Simulation summary

HoCuSb2 (P4/nmm) / DFT (r2SCAN) / formation energy from the elements -0.67 eV atom⁻¹
cubic PaUZn2 (F-43m) / DFT-PBE / volume per atom 20.3 Å^3/atom
CuMoO4-III (P-1) / hybrid DFT (HSE06) / calculated smallest valence-to-conduction band separation at the same k-point 3.37 eV
monoclinic B2Ca5Li2N6 (P2/m) / DFT (r2SCAN) / volume per atom 13.5 Å^3/atom
tetragonal Be3Co2Cu (P4/mmm), spin-restricted / DFT (r2SCAN) / shear modulus 126 GPa / elastic modulus 309 GPa
orthorhombic La3Re5Si7 (Pmm2) / DFT (r2SCAN) / magnetization M 0.00 μB/atom
rhombohedral perovskite AlLaO3 / r²SCANh / calculated Eg 5.23 eV; vs experiment: band gap = 5.6 eV (single crystal, optical measurement)
Cs4Sb2O5 (Cm) / r²SCAN+rVV10 / density ρ 4.90 g/cc / energy above the convex hull of competing phases 11 meV atom⁻¹ / atomisation energy per atom 3.78 eV atom⁻¹
rhombohedral O3Re2 (R-3c) / DFT-PBE / volume per atom 10.6 Å^3/atom
tetragonal As4CaNaRh4 (P4/mmm) / DFT (r2SCAN) / calculated Eg 0.00 eV
tetragonal Be2Ni2Th (I4/mmm) / DFT (r2SCAN) / density ρ 8.64 g/cc / energy above the convex hull of competing phases 123 meV atom⁻¹ / atomisation energy per atom 4.83 eV atom⁻¹ / N(EF) 0.71 per eV per atom
LaMnSnO (P4/nmm) / DFT (r2SCAN) / volume per atom 22.0 Å^3/atom
NiIn2 (Fm-3m) / DFT (r2SCAN) / density ρ 8.17 g/cc / energy above the convex hull of competing phases 11 meV atom⁻¹ / atomisation energy per atom 3.34 eV atom⁻¹ / N(EF) 0.43 per eV per atom
Y3Os2Si3 (Cmcm) / DFT (r2SCAN) / formation energy from the elements -0.84 eV atom⁻¹
AsI3 (P-3) / r²SCAN+D4 / calculated smallest valence-to-conduction band separation at the same k-point 2.33 eV
rhombohedral O3PbZr (R3c), gap: HSE06, wavelength: 589, thickness: 500 / r²SCAN+rVV10 with independent particles and HSE06's gap, at long wavelengths / n(0) (IPA) 2.32 / zero-frequency birefringence at the independent-particle level 0.030; vs experiment: O3PbZr (Pbam): refractive index = 2.16 (at 589 nm, least principal value)
rhombohedral BF7S (R3m) / PBE+D3 / formation energy from the elements -2.20 eV atom⁻¹; vs experiment: BF7S (phase not stated): formation enthalpy = -2025 kJ/mol (298 K)
orthorhombic CsFHgO (Cmc21) / hybrid DFT (HSE06) / magnetization M 0.00 μB/atom
cubic O7Ru2Y2 (Fd-3m) / DFT (r2SCAN) / formation energy from the elements -2.46 eV atom⁻¹
monoclinic MoO6Sr3 (P21/c) / DFT-PBEsol / volume per atom 14.4 Å^3/atom
hexagonal BBeGdIr3 (P63/mmc) / DFT (r2SCAN) / formation energy from the elements -0.73 eV atom⁻¹
rhombohedral In4S4SnTe (R3m) / r²SCAN+rVV10 / magnetization M 0.00 μB/atom
tetragonal CHf2N (I41/amd) / DFT (r2SCAN) / calculated Eg 0.00 eV
rhombohedral AuBiTe2 (R-3m) / r²SCAN+rVV10 / bulk modulus 68 GPa